Cu2Ni2Co (space group R-3m), -1% equibiaxial strain in (0001); PET-OMat-S (machine-learned potential); ΔE vs. the undeformed cell: 2.623 meV per atom; average in-plane stress (tensile positive): -3.870 GPa
GeSi9 (space group Cm); PET-OMat-S (machine-learned potential) (remark: without LO-TO splitting); ω_max(Γ): 499 1/cm
MoZrHf2N4 (space group P3m1), -2% equibiaxial strain in (0001); r2SCAN+rVV10; mean density of states in a window of roughly ±0.2 eV centred on E_F: 0.374 states/eV per atom
Mn2Ba3O8 (space group R-3m); DFT-PBEsol; V/N: 15.1 Å³/atom; vs experiment: volume 15.53 Å³/atom (295 K, diffraction)
ordered NbAs0.5P0.5 (space group Pc), uniaxially strained by +0.75% along [001]; MACE-MPA-0 (machine-learned potential); ΔE vs. the undeformed cell: 0.621 meV per atom; uniaxial stress σ (positive in tension): 1.612 GPa
ZnSnO2 (space group P4mm); r2SCAN+rVV10 (remark: doubtful); hole effective mass (harmonic mean over directions): 1.012 m_e
AlGa3N3P (space group Cm), uniaxially strained by -3% along [001]; DFT-PBEsol; unit cell dimension a: 12.25 Å; b-axis lattice constant: 3.365 Å; unit cell dimension c: 5.575 Å; density: 4.962 g/cc; mean nearest-neighbor separation: 1.986 Å; d_min(Al–first shell): 1.925 Å
Ga2B2N3Sb (space group Amm2); PET-OMAD-S (machine-learned potential); formation energy per atom: -0.06 eV atom⁻¹
VCrO3 (space group R3c); DFT-r2SCAN; mean density of states in a window of roughly ±0.2 eV centred on E_F: 0.176 states/eV per atom; spin polarisation near the Fermi level: -100 %; maximum site-projected spin moment: 2.311 μ_B
InN, -2.25% equibiaxial strain in (0001); DFT-PBEsol; unit cell dimension a: 3.452 Å; unit cell dimension c: 5.804 Å; density: 7.145 g/cc; mean nearest-neighbor separation: 2.131 Å; d_min(N–first shell): 2.131 Å; first-shell N bond distance (max.): 2.147 Å; vs experiment: unstrained InN (P63mc): a = 3.545 Å (300 K); unstrained InN (hexagonal, P63mc): density 6.88 g/cm³ (298 K)
Hf2SrPbO6 (space group P4/mmm); DFT-PBEsol; V/N: 13.8 Å³/atom
AlN, -0.8% equibiaxial strain in (10-10); DFT-PBE; V/N: 10.6 Å³/atom; vs experiment: unstrained AlN (P63mc): volume 10.43 Å³/atom (diffraction)